Simulation summary

[PBEsol] Nb2MoWFe8 in #156 (remark: doubtful): density = 10.45 g/cm³, mean distance to the nearest neighbour = 2.436 Å, lattice constant a = 4.665 Å, lattice constant c = 7.691 Å, mean distance from the Nb site to its 16 nearest neighbours = 2.772 Å
[PBE] LiMgPdAu in #216: density = 8.480 g/cm³, mean distance to the nearest neighbour = 2.771 Å, lattice constant a = 6.400 Å, mean distance from the Au site to its 8 nearest neighbours = 2.771 Å
[PBE] NaLuAg8Sb4 in C2/m: density = 8.367 g/cm³, mean distance to the nearest neighbour = 2.898 Å, lattice constant a = 16.30 Å, lattice constant b = 4.604 Å, lattice constant c = 8.506 Å, β of the conventional cell = 105.7 °
[PBE] NiSi (nickel monosilicide) in #59: density = 6.160 g/cm³, mean distance to the nearest neighbour = 2.355 Å, lattice constant a = 3.019 Å, lattice constant b = 3.285 Å, lattice constant c = 4.717 Å, shortest distance from Ni to another atom = 2.355 Å [experiment: a = 3.021 Å (synchrotron powder XRD, on the paper's own axes); NiSi (B31 (MnP type), Pnma): density = 5.86 g/cm³]
[PBE+D3(BJ)] 3R-NbS2 in R3m: density = 4.707 g/cm³, mean distance to the nearest neighbour = 2.464 Å, lattice constant a = 3.299 Å, lattice constant c = 17.63 Å, mean distance from the Nb site to its 6 nearest neighbours = 2.465 Å [experiment: density = 4.4 g/cm³ (rhombohedral, 298 K), a = 3.333 Å (3-layer polytype, powder X-ray diffraction)]
[r2SCAN] Mn4C2AsCl in #187: density = 6.033 g/cm³, mean distance to the nearest neighbour = 2.191 Å, lattice constant a = 3.137 Å, lattice constant c = 11.44 Å, mean distance from the Mn site to its 3 nearest neighbours = 2.048 Å
[PBEsol] Mg5SnO6 in #8: density = 3.554 g/cm³, mean distance to the nearest neighbour = 1.993 Å, lattice constant a = 11.22 Å, lattice constant b = 3.538 Å, lattice constant c = 7.964 Å, β of the conventional cell = 96.59 °
[PBE] CaPbF4 in #123: density = 5.612 g/cm³, mean distance to the nearest neighbour = 2.455 Å, lattice constant a = 4.049 Å, lattice constant c = 5.835 Å, mean distance from the Pb site to its 8 nearest neighbours = 2.559 Å
[PBEsol] FeSi (iron monosilicide) in #221: density = 6.824 g/cm³, mean distance to the nearest neighbour = 2.367 Å, lattice constant a = 2.733 Å, shortest distance from Fe to another atom = 2.367 Å [experiment: FeSi (P213): density = 6.1 g/cm³; FeSi (Pm-3m): a = 2.77 Å (film, X-ray diffraction)]
[r2SCAN] A15 niobium-germanium, biaxially strained by -2% in the (110) plane: density = 8.749 g/cm³, mean distance to the nearest neighbour = 2.609 Å, shortest distance from Nb to its first shell of neighbours = 2.520 Å, longest distance from Nb to its first shell of neighbours = 3.211 Å, strain normal to the (110) plane = 2.041 % [experiment: unstrained Nb3Ge (β-W type, Pm-3n): density = 8.47 g/cm³ (X-ray density)]
[PBE] AgYS2 in #166: density = 5.023 g/cm³, mean distance to the nearest neighbour = 2.770 Å, lattice constant a = 4.021 Å, lattice constant c = 18.48 Å, mean distance from the Ag site to its 6 nearest neighbours = 2.819 Å
[PBE] Zn2CdSnO4 in #99: density = 5.532 g/cm³, mean distance to the nearest neighbour = 2.099 Å, lattice constant a = 3.993 Å, lattice constant c = 8.019 Å, mean distance from the Zn site to its 4 nearest neighbours = 2.053 Å
[PBE] Ga3AlN3As in #38: density = 5.135 g/cm³, mean distance to the nearest neighbour = 2.017 Å, lattice constant a = 3.379 Å, lattice constant b = 6.892 Å, lattice constant c = 9.805 Å, mean distance from the N site to its 4 nearest neighbours = 2.038 Å
[PBE] AuCdPb8 in #21: density = 10.53 g/cm³, mean distance to the nearest neighbour = 3.016 Å, lattice constant a = 7.130 Å, lattice constant b = 12.17 Å, lattice constant c = 7.152 Å, mean distance from the Cd site to its 8 nearest neighbours = 3.151 Å
[PBEsol] IrCo2NiGe4 in #123: density = 10.82 g/cm³, mean distance to the nearest neighbour = 2.515 Å, lattice constant a = 2.918 Å, lattice constant c = 11.88 Å, mean distance from the Ge site to its 14 nearest neighbours = 2.712 Å
[PBEsol] Li3NbS4 in #215: density = 1.843 g/cm³, mean distance to the nearest neighbour = 2.359 Å, lattice constant a = 6.018 Å, mean distance from the Nb site to its 4 nearest neighbours = 2.266 Å [experiment: Li3NbS4 (rock salt): density = 2.92 g/cm³ (powder, mechanochemically prepared, may contain amorphous phase, gas pycnometry)]
[r2SCAN] AlMo in #156: density = 6.545 g/cm³, mean distance to the nearest neighbour = 2.751 Å, lattice constant a = 2.821 Å, lattice constant c = 13.57 Å, mean distance from the Mo site to its 12 nearest neighbours = 2.805 Å
[PBE] Cs4PbCTe in R3m: density = 3.562 g/cm³, mean distance to the nearest neighbour = 3.258 Å, lattice constant a = 6.201 Å, lattice constant c = 36.90 Å, mean distance from the Cs site to its first shell of neighbours = 3.838 Å
[PBEsol] AlN (aluminum nitride) in #187: density = 3.854 g/cm³, mean distance to the nearest neighbour = 2.073 Å, lattice constant a = 2.818 Å, lattice constant c = 2.569 Å, shortest distance from Al to another atom = 2.073 Å [experiment: AlN (P63mc): density = 3.3 g/cm³ (ceramic, AlN > 97%)]
[PBE] CsBe2BO3F2 in #155: density = 3.226 g/cm³, mean distance to the nearest neighbour = 1.640 Å, lattice constant a = 4.493 Å, lattice constant c = 21.88 Å, mean distance from the Cs site to its 6 nearest neighbours = 3.013 Å [experiment: a = 4.457, c = 21.31 Å (293 K, diffraction)]
[LDA] cubic cesium lead tribromide, biaxially strained by +1.5% in the (001) plane: density = 4.840 g/cm³, mean distance to the nearest neighbour = 3.151 Å, shortest distance from Cs to its first shell of neighbours = 4.116 Å, longest distance from Cs to its first shell of neighbours = 4.153 Å, strain normal to the (001) plane = -0.328 % [experiment: unstrained CsPbBr3 (orthorhombic, Pnma): density = 4.86 g/cm³]
[PBEsol] In2GaTlTe6 in #187: density = 6.208 g/cm³, mean distance to the nearest neighbour = 2.862 Å, lattice constant a = 4.673 Å, lattice constant c = 17.95 Å, mean distance from the Tl site to its 5 nearest neighbours = 2.899 Å
[rev-vdW-DF2] Sn4WS2Se8 in #156: density = 6.117 g/cm³, mean distance to the nearest neighbour = 2.665 Å, lattice constant a = 3.740 Å, lattice constant c = 30.35 Å, mean distance from the W site to its 6 nearest neighbours = 2.568 Å
[PBE] CaBi2SnO6 in #148: density = 7.151 g/cm³, mean distance to the nearest neighbour = 2.182 Å, lattice constant a = 6.098 Å, lattice constant c = 14.55 Å, mean distance from the Bi site to its 3 nearest neighbours = 2.336 Å
[PBEsol] Sr2HfTiO6 in Amm2: density = 6.384 g/cm³, mean distance to the nearest neighbour = 2.072 Å, lattice constant a = 7.920 Å, lattice constant b = 5.696 Å, lattice constant c = 5.738 Å, mean distance from the Sr site to its 5 nearest neighbours = 2.724 Å
[PBE] rock-salt barium selenide in #225: density = 4.869 g/cm³, mean distance to the nearest neighbour = 3.329 Å, lattice constant a = 6.657 Å, mean distance from the Ba site to its 6 nearest neighbours = 3.329 Å [experiment: density = 5.02 g/cm³ (B1), a = 6.6 Å (cubic, 298 K)]
[r2SCAN] Sn8S7Se in #10: density = 5.243 g/cm³, mean distance to the nearest neighbour = 2.904 Å, lattice constant a = 7.145 Å, lattice constant b = 4.124 Å, lattice constant c = 13.68 Å, β of the conventional cell = 99.97 °
[PBE] AgNaO in P4/mmm: density = 4.995 g/cm³, mean distance to the nearest neighbour = 2.187 Å, lattice constant a = 3.439 Å, lattice constant c = 4.129 Å, mean distance from the Na site to its 4 nearest neighbours = 2.431 Å
[rev-vdW-DF2] PbMoS2Se2 in #8: density = 6.369 g/cm³, mean distance to the nearest neighbour = 2.527 Å, lattice constant a = 11.94 Å, lattice constant b = 3.371 Å, lattice constant c = 6.955 Å, β of the conventional cell = 101.9 °
[PBE] spinel CuIr2S4, biaxially strained by -3% in the (001) plane: density = 8.066 g/cm³, mean distance to the nearest neighbour = 2.317 Å, shortest distance from S to its first shell of neighbours = 2.300 Å, longest distance from S to its first shell of neighbours = 2.382 Å, strain normal to the (001) plane = 2.995 % [experiment: unstrained CuIr2S4 (cuproiridisite, Fd-3m): density = 7.84 g/cm³]
[PBEsol] Lu3Pt2PdBi3 in #44: density = 12.91 g/cm³, mean distance to the nearest neighbour = 2.828 Å, lattice constant a = 4.642 Å, lattice constant b = 13.92 Å, lattice constant c = 6.563 Å, mean distance from the Pd site to its 8 nearest neighbours = 2.840 Å
[PBEsol] GeSi3O8 in Pmmm: density = 4.782 g/cm³, mean distance to the nearest neighbour = 1.785 Å